Calculated properties

At the PBEsol level, Mg2FeO4 [Cmmm] (spins up-up-down) shows a mean distance to the nearest neighbour of 1.945 Å.
According to PBEsol, MnCo<sub>5</sub> [Cmmm] has a density of states within about 0.2 eV of the Fermi level of 1.506 states/eV per atom, a spin polarisation near the Fermi level of -4.30 % and a largest spin moment on one atom of 2.332 μB.
At the vdW-DF2 level, Ba2Ca2LiZn [Amm2] (remark: doubtful: it includes the strain energy of another functional's geometry) shows an energy of formation of -0.1 eV/atom.
According to r2SCAN, YAu<sub>3</sub>As<sub>2</sub> [C2/m] has a theoretical band gap of 0.0 eV.
According to MACE-MPA-0 (machine-learned potential), MgAs<sub>2</sub>O<sub>6</sub> [P-31m] (remark: without LO-TO splitting) has a top optical phonon of 694 cm-1.
According to r2SCAN, Pb2Sn2ZnS5 [R3m] (remark: doubtful: it relaxed to a cell whose proportions differ from the given one's by over 8%) has a theoretical band gap of 0.3 eV.
At the r2SCAN level, Ca<sub>2</sub>SrCuO<sub>4</sub> [Cmmm] shows an energy of formation of -2.2 eV/atom.
According to r2SCAN, Cs2PbF6 [Fm-3m] has a mean electron mass of 1.14 m_e.
At the LAK level, strontium iron niobate [Fm-3m] shows a theoretical band gap of 1.3 eV. In the lab, it shows a band gap of 2.06 eV (cubic double perovskite).
According to r2SCAN, Mn<sub>2</sub>Ga<sub>2</sub>AlIn [Amm2] has a density of states within about 0.4 eV of the Fermi level of 0.496 states/eV per atom, a spin polarisation near the Fermi level of -22.63 % and a largest spin moment on one atom of 2.744 μB.
At the LAK level, AuCu<sub>2</sub>Al [P4/mmm] shows a density of states within about 0.2 eV of the Fermi level of 0.282 states/eV per atom and a mean Fermi velocity of 11.15 10⁵ m/s.
At the PET-OMAD-S+D3(BJ) (machine-learned potential) level, boron nitride [F-43m] ([110], [001] shear strain component = +3.6%) shows an energy relative to the unstrained cell of 9.754 meV/atom and a shear stress of 15.47 GPa.
According to r2SCAN+SOC, Ti2InTe4 [P2/m] (on the lattice of Zr2InTe4) has a density of states within about 0.2 eV of the Fermi level of 0.867 states/eV per atom.
According to r2SCAN+rVV10, L12 VRh<sub>3</sub> ((001) plane strained biaxially by +1.6%) has a volume of 14 Å³/atom. Experimentally, unstrained VRh3 (Pm-3m) has a volume of 13.66 Å³/atom (diffraction).
At the PBEsol level, NbIrCo [P63/mmc] shows a volume of 14 Å³/atom.
At the HSE06 level, NbNi<sub>4</sub>Al [F-43m] shows an energy of formation of -0.2 eV/atom.